Computed values

r2SCAN gives CrB-type niobium monoboride (space group No. 63) (at 300 kelvin) a median mean free path (MFP) of heat-conducting phonons of 510 nm, a median group velocity of heat-carrying phonons of 3.9 km s⁻¹ and a κ-weighted median phonon relaxation time of 120 ps. HSE06 gives CaAg₂CoF₆ (space group No. 14) an optical permittivity ε_opt of 2.52, a refractive index n of 1.59, a birefringence magnitude of 0.009, an optical reflectivity at photon energies below E_g of 0.052 and an electronic dipole polarizability of 11.1 Å³ per formula unit. r2SCAN+U gives LaMnCrO6 (space group P-31c) (remark: without LO-TO splitting) a maximum zone-center phonon frequency (no LO-TO splitting) of 732 cm⁻¹. r2SCAN gives lanthanum selenate (space group No. 167) (remark: without LO-TO splitting) a maximum zone-center phonon frequency (no LO-TO splitting) of 972 cm⁻¹. r2SCAN predicts that NdCuSe₂ (space group No. 14) has an atomic volume of 22.5 Å^3/atom. When it is measured, the volume is 21.81 Å³/atom (diffraction). r2SCAN gives indium titanate (space group No. 62) (at 600 kelvin) a third-order anharmonic force in classically sampled thermal configurations as a percent of the harmonic force of 22, a percentage of the inverse lifetime of heat-carrying phonons due to four-phonon collisions of 12 and an off-diagonal contribution to lattice thermal conductivity in percent of 33. r2SCAN with spin–orbit coupling gives SrCuScTe₂S (space group No. 63) (remark: The undoped crystal's own electrons and holes change the coefficient by 10 μV/K or more up to 10¹⁸ per cm³ at 600 K and up to 10¹⁹ at 900 K, and the second set's often at heavier doping and lower temperature too. Those values hang on the gap, and on giving electrons and holes the same relaxation time. r2SCAN usually makes a gap too narrow. HSE06 gives these bands a gap of 0.90 eV) an intrinsic a-axis conductivity normalised by the relaxation time τ at room temperature of 0.00026 ×10¹⁸ per Ω m s, an intrinsic a-axis conductivity normalised by the relaxation time τ at 600 K of 0.065 ×10¹⁸ per Ω m s, an intrinsic a-axis conductivity normalised by the relaxation time τ at 900 K of 0.55 ×10¹⁸ per Ω m s, a relaxation-time-normalized electrical conductivity of the undoped crystal parallel to the b axis at room temperature of 0.00011 ×10¹⁸ per Ω m s, a relaxation-time-normalized electrical conductivity of the undoped crystal parallel to the b axis at 600 K of 0.029 ×10¹⁸ per Ω m s and a relaxation-time-normalized electrical conductivity of the undoped crystal parallel to the b axis at 900 K of 0.24 ×10¹⁸ per Ω m s. r2SCAN with spin–orbit coupling gives electrons in MgCdGe2As4 (space group I-4) a maximum PF/τ at room temperature with a Seebeck coefficient of at least 100 μV/K in magnitude of 0.99 ×10¹⁰ W/(m K² s).